Computed values

Calculations on SrTaIr in P4/nmm with PET-OMAD-S (machine-learned potential) yield an elastic constant C44 of 26.73 GPa, a Poisson's ratio (Hill average) of 0.288, a longitudinal speed of sound in a polycrystal of 3.224 km/s, a transverse speed of sound in a polycrystal of 1.758 km/s and an elastic Debye temperature of 200.6 K.

Calculations on Ba<sub>2</sub>SrNAs in P4/mmm with DFT (PBEsol) yield an elastic constant C44 of 30.76 GPa, a Poisson's ratio (Hill average) of 0.225, a longitudinal speed of sound in a polycrystal of 4.052 km/s, a transverse speed of sound in a polycrystal of 2.413 km/s and an elastic Debye temperature of 258.8 K.

Calculations on MgScAuPt in P4mm with PET-MAD-S 1.6 (machine-learned potential) yield an elastic constant C44 of 49.03 GPa, a Poisson's ratio (Hill average) of 0.328, a longitudinal speed of sound in a polycrystal of 3.590 km/s, a transverse speed of sound in a polycrystal of 1.816 km/s and an elastic Debye temperature of 232.1 K.

Calculations on TaPdS<sub>2</sub> in P-6m2 with PET-OMat-S (machine-learned potential) yield an elastic constant C44 of 20.36 GPa, a Poisson's ratio (Hill average) of 0.350, a longitudinal speed of sound in a polycrystal of 4.382 km/s, a transverse speed of sound in a polycrystal of 2.104 km/s and an elastic Debye temperature of 267.6 K.

With DFT (PBEsol), we obtain for chalcopyrite AgGaSe<sub>2</sub> an elastic constant C44 of 23.40 GPa, a highest zone-centre vibration of the computed cell of 235.7 cm⁻¹, a Poisson's ratio (Hill average) of 0.361, a longitudinal speed of sound in a polycrystal of 3.855 km/s, a transverse speed of sound in a polycrystal of 1.800 km/s and an elastic Debye temperature of 208.2 K. In the lab, it shows a C44 of 21.2 GPa (inelastic neutron scattering) and a Debye temperature of 156 K (chalcopyrite).

With PET-OMAD-S (machine-learned potential), we obtain for MoCuZn<sub>2</sub> in P4/mmm an elastic constant C44 of 93.08 GPa, a Poisson's ratio (Hill average) of 0.377, a longitudinal speed of sound in a polycrystal of 4.860 km/s, a transverse speed of sound in a polycrystal of 2.163 km/s and an elastic Debye temperature of 306.9 K.

With DFT (PBEsol), we obtain for CrTiSi<sub>3</sub>C<sub>5</sub> in P3m1 an elastic constant C44 of 48.25 GPa, a largest spin moment on one atom of 1.681 μB, a Poisson's ratio (Hill average) of 0.312, a longitudinal speed of sound in a polycrystal of 9.267 km/s, a transverse speed of sound in a polycrystal of 4.845 km/s and an elastic Debye temperature of 726.2 K.

With MACE-MPA-0 (machine-learned potential), we obtain for LaRh<sub>2</sub>B<sub>2</sub>O in I4/mmm an elastic constant C44 of 69.14 GPa, a Poisson's ratio (Hill average) of 0.317, a longitudinal speed of sound in a polycrystal of 5.984 km/s, a transverse speed of sound in a polycrystal of 3.095 km/s and an elastic Debye temperature of 442.8 K.

Calculations on CuHg<sub>2</sub>BSe<sub>4</sub> in I-4 with MACE-MPA-0 (machine-learned potential) yield an elastic constant C44 of 27.09 GPa, a Poisson's ratio (Hill average) of 0.354, a longitudinal speed of sound in a polycrystal of 3.398 km/s, a transverse speed of sound in a polycrystal of 1.615 km/s and an elastic Debye temperature of 189.1 K.

With PET-OMAD-S+D3(BJ) (machine-learned potential), we obtain for HfSiC<sub>2</sub> in P6<sub>3</sub>mc an elastic constant C44 of 36.09 GPa, a Poisson's ratio (Hill average) of 0.349, a longitudinal speed of sound in a polycrystal of 5.840 km/s, a transverse speed of sound in a polycrystal of 2.812 km/s and an elastic Debye temperature of 402.3 K.

With PET-MAD-S 1.6 (machine-learned potential), we obtain for Ga7N5As2 in R3m an elastic constant C44 of 25.90 GPa, a Poisson's ratio (Hill average) of 0.301, a longitudinal speed of sound in a polycrystal of 4.988 km/s, a transverse speed of sound in a polycrystal of 2.663 km/s and an elastic Debye temperature of 362.5 K.

With WC, we obtain for Ba<sub>2</sub>FeH<sub>6</sub> in Fm-3m an elastic constant C44 of 17.79 GPa, a Poisson's ratio (Hill average) of 0.297, a longitudinal speed of sound in a polycrystal of 4.037 km/s, a transverse speed of sound in a polycrystal of 2.169 km/s and an elastic Debye temperature of 305.9 K.

Calculations on TaPt6Sn in P4/mmm with MACE-MPA-0 (machine-learned potential) yield an elastic constant C44 of 49.71 GPa, a Poisson's ratio (Hill average) of 0.376, a longitudinal speed of sound in a polycrystal of 3.937 km/s, a transverse speed of sound in a polycrystal of 1.757 km/s and an elastic Debye temperature of 232.5 K.

With PET-OMat-S (machine-learned potential), we obtain for Y<sub>3</sub>Ru<sub>2</sub>Ga in P4/mmm an elastic constant C44 of 33.73 GPa, a Poisson's ratio (Hill average) of 0.316, a longitudinal speed of sound in a polycrystal of 4.379 km/s, a transverse speed of sound in a polycrystal of 2.273 km/s and an elastic Debye temperature of 274.8 K.

With DFT (PBEsol), we obtain for ordered Hf<sub>0.5</sub>Ti<sub>0.5</sub>Ni<sub>3</sub> in P-6m2 an elastic constant C44 of 71.32 GPa, a Poisson's ratio (Hill average) of 0.309, a longitudinal speed of sound in a polycrystal of 5.711 km/s, a transverse speed of sound in a polycrystal of 3.002 km/s and an elastic Debye temperature of 438.0 K.

With PET-MAD-S 1.6 (machine-learned potential), we obtain for TaNbCSn in P-3m1 an elastic constant C44 of 78.52 GPa, a Poisson's ratio (Hill average) of 0.304, a longitudinal speed of sound in a polycrystal of 4.487 km/s, a transverse speed of sound in a polycrystal of 2.381 km/s and an elastic Debye temperature of 315.4 K.

With PET-OMat-S (machine-learned potential), we obtain for AlB<sub>4</sub>P<sub>4</sub>Sb in I-4 an elastic constant C44 of 110.3 GPa, a Poisson's ratio (Hill average) of 0.193, a Vickers hardness (empirical estimate) of 14.21 GPa, a longitudinal speed of sound in a polycrystal of 8.277 km/s, a transverse speed of sound in a polycrystal of 5.108 km/s and an elastic Debye temperature of 687.3 K.

Calculations on InGa<sub>6</sub>P<sub>7</sub> in R3m with PET-OMAD-S (machine-learned potential) yield an elastic constant C44 of 35.83 GPa, a Poisson's ratio (Hill average) of 0.268, a Vickers hardness (empirical estimate) of 6.287 GPa, a longitudinal speed of sound in a polycrystal of 5.546 km/s, a transverse speed of sound in a polycrystal of 3.123 km/s and an elastic Debye temperature of 375.9 K.

With HSE06 hybrid DFT, we obtain for GaSbNP in P3m1 an elastic constant C44 of 19.12 GPa, a Poisson's ratio (Hill average) of 0.313, a longitudinal speed of sound in a polycrystal of 4.468 km/s, a transverse speed of sound in a polycrystal of 2.331 km/s and an elastic Debye temperature of 291.8 K.

Calculations on LaAg<sub>2</sub>Al<sub>3</sub> in P6/mmm with MACE-MPA-0 (machine-learned potential) yield an elastic constant C44 of 49.35 GPa, a Poisson's ratio (Hill average) of 0.279, a longitudinal speed of sound in a polycrystal of 4.864 km/s, a transverse speed of sound in a polycrystal of 2.695 km/s and an elastic Debye temperature of 329.0 K.

With MACE-MPA-0 (machine-learned potential), we obtain for Mg<sub>3</sub>Cu<sub>2</sub>Se<sub>5</sub> in R-3m an elastic constant C44 of 19.06 GPa, a Poisson's ratio (Hill average) of 0.382, a longitudinal speed of sound in a polycrystal of 4.212 km/s, a transverse speed of sound in a polycrystal of 1.838 km/s and an elastic Debye temperature of 229.5 K.

With PET-OMAD-S (machine-learned potential), we obtain for Na<sub>4</sub>CaSb<sub>2</sub> in R-3m an elastic constant C44 of 13.33 GPa, a Poisson's ratio (Hill average) of 0.248, a longitudinal speed of sound in a polycrystal of 3.676 km/s, a transverse speed of sound in a polycrystal of 2.128 km/s and an elastic Debye temperature of 231.7 K.

With PET-OMat-S (machine-learned potential), we obtain for HfCo<sub>2</sub>B<sub>2</sub> in I4/mmm an elastic constant C44 of 188.9 GPa, a Poisson's ratio (Hill average) of 0.234, a longitudinal speed of sound in a polycrystal of 6.638 km/s, a transverse speed of sound in a polycrystal of 3.910 km/s and an elastic Debye temperature of 595.8 K.

With DFT (PBEsol), we obtain for SrCaAuP in F-43m an elastic constant C44 of 20.49 GPa, a Poisson's ratio (Hill average) of 0.278, a longitudinal speed of sound in a polycrystal of 3.887 km/s, a transverse speed of sound in a polycrystal of 2.155 km/s and an elastic Debye temperature of 248.7 K.